Simulation summary

Crystal	Symmetry	Case	Theory	Remark	Result	measured
Rh3Se8	R-3, rhombohedral	-	PBE	-	formation energy -0.36 eV per atom	-
bcc Bi	-	-	AM05	-	calculated band gap 0.00 eV	Bi (phase not stated): band gap = 0.8 eV (monolayer, planar honeycomb bonded to SiC(0001), topologically nontrivial gap)
GaSbSeTe2	Imm2, orthorhombic	-	rev-vdW-DF2	-	volume 28.4 Å³ per atom	-
PdPtS2	R3m	-	LDA	-	formation energy -0.34 eV per atom	-
MoSe2	-	two-dimensional structure, uniaxial strain of -1.2% in the sheet plane, transverse to the shortest primitive vector	rSCAN	-	calculated band gap 1.55 eV	-
WMoN2	P63/mmc	+1.5% uniaxial strain along [0001], other dimensions held	PBEsol	-	mean distance to the nearest neighbour 2.173 Å; shortest distance from W to its first shell of neighbours 2.210 Å; longest distance from W to its first shell of neighbours 2.210 Å	-
Hf2Zr3S7Se3	P3m1, trigonal	-	LAK	-	hole mass (harmonic mean over directions) 0.380 m_e	-
ScPb2NbO6	Amm2, orthorhombic	-4.5% (100) biaxial strain, out-of-plane dimension fixed	PBE	-	calculated smallest direct gap 2.484 eV	unstrained ScPb2NbO6 (alloy, Pm-3m): band gap = 3.2 eV (optical absorption edge)
In2PSb	R3m, rhombohedral	4 GPa	PBE	doubtful	density of states within about 0.2 eV of the Fermi level 0.045 states/eV per atom	-
PtS2	-	two-dimensional structure, ε_biax = +4.8% in plane	LDA	without LO-TO splitting	highest zone-center phonon frequency 323 cm⁻¹	-
SrPbRu2O6	Amm2, orthorhombic	-	MACE-MPA-0 (machine-learned potential)	-	volume 12.7 Å³ per atom	-
Ga3AlAs4	P3m1, trigonal	biaxially strained by +0.5% in the (0001) plane	PBE0@PBE	-	calculated smallest direct gap 1.994 eV	Ga0.75Al0.25As (alloy, F-43m): band gap = 1.81 eV (film, 300 K, direct, reflectivity)